GdNi (Cmcm) was studied in LAK, where its unit-cell edge length a equals 3.855 Å, its b-axis length equals 10.587 Å and its c lattice constant equals 4.272 Å. Experiment gives it a = 3.764, b = 10.329, c = 4.242 Å (diffraction, on the paper's own axes).
scheelite-type CaMoO4 was studied in vdW-DF2, where its unit-cell edge length a equals 5.337 Å and its c lattice constant equals 11.683 Å. When CaMoO4 (I41/a) is measured, a = 5.227, c = 11.449 Å (scheelite, tetragonal, powder XRD).
Bi6Cu3S10I (Pnma) was studied in r2SCAN0, where its unit-cell edge length a equals 17.593 Å, its b-axis length equals 3.991 Å and its c lattice constant equals 27.482 Å. In experiments on Bi6Cu3S10I (Pnma), a = 17.476, b = 4.008, c = 27.391 Å (296 K, diffraction, on the paper's own axes).
Within PBE0, rock-salt EuS (Fm-3m) is found to have a unit-cell edge length a of 5.974 Å. Measurements on it find a = 5.969 Å (rock salt).
P-phase NaNbO3 (Pbcm) was studied in vdW-DF3-opt2, where its unit-cell edge length a equals 5.503 Å, its b-axis length equals 5.576 Å and its c lattice constant equals 15.493 Å. As measured, NaNbO3 (Pbcm) has a = 5.501, b = 5.562, c = 15.537 Å (diffraction, on the paper's own axes).
Ni4B3 (Pnma) was studied in rev-vdW-DF2, where its unit-cell edge length a equals 11.917 Å, its b-axis length equals 2.993 Å and its c lattice constant equals 6.553 Å. When it is measured, a = 11.954, b = 2.982, c = 6.568 Å (diffraction, on the paper's own axes).
beta-Na2S2 was studied in HSE, where its unit-cell edge length a equals 4.486 Å and its c lattice constant equals 10.270 Å. As measured, it has a = 4.494, c = 10.228 Å (X-ray rotation and powder photographs).
LaNiC2 (Amm2) was studied in vdW-DF2, where its unit-cell edge length a equals 4.091 Å, its b-axis length equals 4.643 Å and its c lattice constant equals 6.381 Å. Measurements on it find a = 3.956, b = 4.563, c = 6.204 Å (on the paper's own axes).
CaCl2-type CaBr2 (Pnnm) was studied in HSE, where its unit-cell edge length a equals 6.647 Å, its b-axis length equals 6.956 Å and its c lattice constant equals 4.375 Å. In the lab, it shows a = 6.584, b = 6.871, c = 4.342 Å (diffraction, on the paper's own axes).
Within vdW-DF2, C15 ScCo2 is found to have a unit-cell edge length a of 7.022 Å. Experimentally, it has a = 6.928 Å (MgCu2 type).
Within revPBE, α-La2S3 is found to have a unit-cell edge length a of 7.694 Å, a b-axis length of 4.184 Å and a c lattice constant of 16.014 Å. In the lab, it shows a = 7.66, b = 4.22, c = 15.95 Å (diffraction, on the paper's own axes).
Within SCAN, FeSi-type MnSi is found to have a unit-cell edge length a of 4.545 Å. When it is measured, a = 4.55 Å (FeSi type (B20)).